DFT results

[HSEsol] pyrochlore Ta2Sn2O7: volume per atom = 13.3 A^3/atom; vs experiment: volume = 13.08 Å³/atom (diffraction)
[PBE+U] CdCl2-type NiCl2 [R-3m]: volume per atom = 24.5 A^3/atom; vs experiment: volume = 20.31 Å³/atom (diffraction)